Simulation summary

Crystal & Symmetry & Case & Functional & Result & experiment \\
\hline
rhombohedral As1 Br1 Mn2 & R3m, #160 & - & r2SCAN+rVV10 & calculated energy gap 0.00 eV & - \\
ordered Sc$_{0.75}$In$_{0.25}$N & #215 & (111) in-plane biaxial strain of -0.5% & PET-OMat-S+D3(BJ) (machine-learned potential) & E$_{strain}$ 0.537 meV/atom; average in-plane stress (σ$_{xx}$ + σ$_{yy}$)/2 (tensile > 0) -1.189 GPa & - \\
InGaO2 & R3m & - & PBEsol & DOS within ~0.2 eV of E$_F$ 0.118 states/eV per atom & - \\
wurtzite ZnSe & P63mc & - & rSCAN & average volume per atom 22.6 Å³ per atom & volume = 22.39 Å³/atom (diffraction) \\
ZrSSe & #186 & with the lattice vectors of MoSSe & r²SCAN & DOS within ~0.2 eV of E$_F$ 0.550 states/eV per atom & - \\
InBPSb & #160 & pressure: 3 GPa & r²SCAN & average volume per atom 21.1 Å³ per atom & - \\
CdMn$_3$S$_4$ & #164 & pressure: 1.5 GPa & RPBE & magnetic moment 0.63 μB per atom & - \\
β-SnSe & - & - & rev-vdW-DF2 & average volume per atom 26.8 Å³ per atom & SnSe (Fm-3m): volume = 27.27 Å³/atom (diffraction) \\
Ta2W3Ge5Si5 & Cm & - & PBEsol & a 8.098 angstrom; cell length b 4.645 angstrom; cell length c 12.26 angstrom; density ρ 10.81 g/cm³; mean nearest-neighbour distance 2.641 angstrom; ∠(a, c) of the conventional cell 109.3 degrees & - \\
HfSnSe$_4$ & #8 & - & PBEsol & DOS within ~0.4 eV of E$_F$ 0.383 states/eV per atom & - \\
ScCu & #221 & with the lattice vectors of ScAg & r²SCAN & calculated energy gap 0.00 eV & unstrained ScCu (CsCl type, Pm-3m): band gap = 0 eV (a metal, no gap) \\
LuInO$_3$ & #167 & - & PBE & effective mass of electrons 0.27 mₑ & - \\